Task: estimate the r2SCAN+rVV10 result for a (0001) slab of In$_{2}$Sr$_{2}$SeS$_{4}$ (P$\bar{3}$m1).
Answer: ionization energy 5.63 eV

When CdDyCsTe3 (Cmcm) is measured, the density is 5.956 g/cm³ (orthorhombic, X-ray density).
Task: estimate the r2SCAN+rVV10 result for CdDyCsTe$_{3}$ (Cmcm).
Answer: density 5.95 g/cm³ and energy above competing phases -21 meV/atom

Q: What does r2SCAN give for MnGa2 (P4/mmm)?
A: The formation energy is -0.16 eV per atom.

Task: estimate the PBEsol result for Al$_{4}$V$_{2}$Sc (I4/mmm).
Answer: magnetic moment 0.00 μB per atom

Q: What does r2SCAN give for the (10-14) surface of Ta3Nb3Sn2 (R32)?
A: The work function is 3.96 eV.

Task: estimate the r2SCAN+rVV10 result for a (01$\bar{1}$1) slab of 1T-WS$_{2}$ (remark: perhaps lowered by a distortion).
Answer: surface energy 0.24 J/m²

Task: estimate the G₀W₀@r2SCAN result for Bi$_{2}$Ba$_{2}$CsO$_{7}$ (I4/mmm).
Answer: narrowing of the bands at the Fermi level by G0W0 from r2SCAN -11 %, occupied bandwidth by G0W0 from r2SCAN 6.18 eV and quasiparticle weight Z at the Fermi level by G0W0 from r2SCAN 0.619

Task: estimate the r2SCAN result for BiPd$_{2}$Po (P$\bar{6}$m2).
Answer: spin polarisation of the current, negative for the minority spin 0.00 %, lowest plasma frequency of any direction 5.35 eV, highest plasma frequency of any direction 5.97 eV, resistivity times mean free path 12.8 10⁻¹⁶ Ω m², resistivity times mean free path, along the best axis 12.2 10⁻¹⁶ Ω m² and resistivity times mean free path, along the worst axis 14.1 10⁻¹⁶ Ω m²

Q: What does a photodiode's simulation (drift-diffusion from r2SCAN+rVV10 and HSE06, with an input set by hand) give for CdGa4Sb4Se (R3m) (wavelength: 940, thickness: 600, diameter: 5, bias: 1.2, gap: HSE06, bands: hse06, hole mobility: 270) (remark: with an input set by hand)?
A: The photodiode bandwidth is 91.22 GHz, the quantum efficiency at 940 nm is 86 %, the bandwidth-efficiency product is 78.55 GHz and the saturation current density is 28778.4 A/cm².

Experiment gives NiNaO2 (C2/m) an ordered moment of 1 μB (monoclinic Jahn-Teller distorted layered structure, powder, for Ni, neutron diffraction).
Q: What does HSE06 give for O'3-NiNaO$_{2}$ (C2/m)?
A: The largest atomic moment is 0.88 μB, the magnetisation is 0.00 T and the lead of parallel spins over the best other order is -1 meV per magnetic atom.

Task: estimate the r2SCAN result for a (3 2 1) slab of Co$_{2}$B (I4/mcm).
Answer: surface energy 2.79 J/m²

Task: estimate the r2SCAN result for Zn$_{2}$NI (Pnma).
Answer: lattice thermal conductivity along a at 300 K by the Boltzmann equation in r2SCAN 1.64 W/(m K), lattice thermal conductivity along b at 300 K by the Boltzmann equation in r2SCAN 1.95 W/(m K), lattice thermal conductivity along c at 300 K by the Boltzmann equation in r2SCAN 1.38 W/(m K), free path beyond which half of the heat is carried at 300 K by the Boltzmann equation in r2SCAN 6.1 nm, mean lattice thermal conductivity with one isotope of each element at 300 K by the Boltzmann equation in r2SCAN 1.79 W/(m K) and share of the heat-carrying phonons' scattering that is by four-phonon collisions at 300 K by the Boltzmann equation in r2SCAN 32.0 %

Q: What does derived from Eliashberg theory (on r2SCAN's linear response, with PBEsol's spin-orbit correction) give for Y$_{5}$AsTe$_{4}$ (I4/mmm)?
A: The thermodynamic critical field at 0 K is 2 mT.

Q: What does r2SCAN give for scheelite-type LuAsO$_{4}$?
A: The shear modulus is 84 GPa and the Young's modulus is 216 GPa.

Q: What does r2SCAN+U give for NiBF$_{5}$ (C2/c)?
A: The density is 3.37 g/cm³ and the energy above competing phases is -7 meV/atom.

Task: estimate the PBEsol result for LaB$_{2}$C$_{2}$ (P4/mbm) (wavelength: 633, thickness: 10).
Answer: least plasma energy over polarisations 3.74 eV, ratio of the second-greatest to the greatest of the three principal plasma energies 1, width of the clear window above the lowest plasmon 0.01 eV, reflectance at 633 nm 29 %, plasmonic quality −ε1/ε2 at 633 nm 0.00 and lightness L* 58